First-principles data

Task: estimate the r2SCAN+rVV10 result for As (Cmce).
Answer: volume 23.5 Å3/atom
Measurements on it find a volume of 22.13 Å³/atom (diffraction).

Q: What does DFT (PBE) give for CsPt$_2$Se$_3$ (R$\bar{3}$m)?
A: The calculated E$_{gap}$ is 1.03 eV.

Task: estimate the r2SCAN meta-GGA result for Li$_3$BiF$_6$ (P2$_1$/m).
Answer: volume 11.1 Å3/atom

Task: estimate the r2SCAN+rVV10 result for Sr$_3$Al$_2$As$_4$ (C2/c).
Answer: heat of formation -1.17 eV per atom